At the PET-MAD-S 1.6 (machine-learned potential) level, a substitutional Hf impurity at the Ti site in titanium selenide (Ti3Se4) [P63/m] (site fraction 1/12) shows a substitution energy of -0.11 eV. According to HSE06, BCdLiO3 [P-1] has a volume of 11.1 Å³ per atom. As measured, it has a volume of 10.99 Å³/atom (diffraction). According to SevenNet-l3i5 (machine-learned potential), ScSbO4 [P21/c] has a bulk modulus of 171 GPa. At the rVV10 level, a neutral vacancy on the S sublattice (next to 2 Pt and 1 S) in platinum palladium sulfide (PtPdS4) [P21/c] (24-atom cell, μ_i = μ_i(pure element)) shows a formation energy of 2.78 eV. At the evGW@r2SCAN level, a substitutional Si impurity at the O site in lithium niobium oxide (LiNbO2) [P63/mmc] (site fraction 1/16) shows a calculated widest gap near the Fermi level of 1.176 eV and a calculated gap between filled and empty levels of 0.588 eV. At the HSEsol level, a neutral C interstitial in Au6InSn3 [Cmc21] (40-atom cell) shows a density of states within about 0.4 eV of the Fermi level of 0.302 states/eV per atom. At the r²SCAN level, the (010) surface of BaCoO3 [Cmcm] (9.6 Å film) shows a surface energy of 0.68 J/m². According to HSE06, Fe substituting for Ir in Ca4Ir [Pm-3m] (1 in 8) (remark: doubtful) has a substitution energy of 2.06 eV. According to SevenNet-0 (machine-learned potential), a neutral S vacancy (site 4 of 4) in Mg2Zn3S4Se [Cm] (30-atom cell, from the pure elements) has a formation energy of 4.25 eV. At the PBEsol level, the (110) surface of Ni3B [I-4] (11.8 Å film) shows a work function of 5.08 eV. According to BEEF-vdW, a substitutional Nb impurity at the Ti site (next to 7 Co and 7 Ti) in Ti-Co compound Ti4Co3 [R-3] (site fraction 1/16) (remark: doubtful: it includes the strain energy of another functional's geometry) has a substitution energy of 0.56 eV. At the PBEsol level, Sb substituting for Ge in Hf3GeN2 [P63/mmc] (16.7% Sb) shows a density of states within about 0.4 eV of the Fermi level of 0.312 states/eV per atom. At the r2SCAN+rVV10 level, a (110)-oriented surface of Zr-Ni-Al compound ZrNi5Al4 [P4/mmm] (film 4.1 angstroms in thickness) shows a calculated band gap of 0.00 eV. At the PET-OMat-S (machine-learned potential) level, TiTaC [P3m1] shows a volume of 13.5 Å³ per atom. At the MACE-MPA-0 (machine-learned potential) level, a neutral interstitial O atom in Ba-Au-Al compound Ba4Au3Al [Pmm2] (32-atom cell, μ_i = μ_i(pure element)) shows a formation energy of -4.96 eV. At the vdW-DF3-opt2 level, the (001) surface of SrP2 [P21/c] (8.9 Å film) (remark: doubtful: it includes the strain energy of another functional's geometry) shows a surface energy of 0.82 J/m². According to PBEsol, the (010) surface of Ba2CaTaO6 [C2/m] (8.9 Å film) has a work function of 5.67 eV. According to r2SCAN+D3(BJ)+SOC, a neutral O vacancy in CeO [Fm-3m] (32-atom cell, Ce-rich) (remark: doubtful: it includes the strain energy of another functional's geometry) has a formation energy of 0.97 eV. At the PBEsol level, a substitutional Au impurity at the Ni site (site 2 of 2) in Ni-Ag-Cu-In compound Ni2AgCuIn8 [P422] (site fraction 1/4) shows a density of states within about 0.4 eV of the Fermi level of 0.424 states/eV per atom. At the vdW-DF-cx level, TaIrCo [P63/mmc] (remark: doubtful: it includes the strain energy of another functional's geometry) shows a formation energy of -0.50 eV per atom. At the PBEsol level, a neutral vacancy on the vanadium sublattice in V-Rh-Pt compound V2RhPt [Cmmm] (cell size N_atoms = 32) shows a density of states within about 0.4 eV of the Fermi level of 0.967 states/eV per atom. At the MS-PBEl level, a substitutional Ge impurity at the vanadium site in gurimite (Ba3O8V2) (site fraction 1/8) shows a net spin moment of the cell of 1.001 μB and a largest spin moment on one atom of 0.325 μB. According to LDA, a (100)-oriented surface of aluminum tin sulfide (AlSnS2) [I4/mcm] (film 3.9 angstroms in thickness) has a work function of 5.07 eV. At the LDA level, the (100) surface of Cd2SnSiP4 [I-4] (8.6 Å film) shows a calculated band gap of 0.78 eV.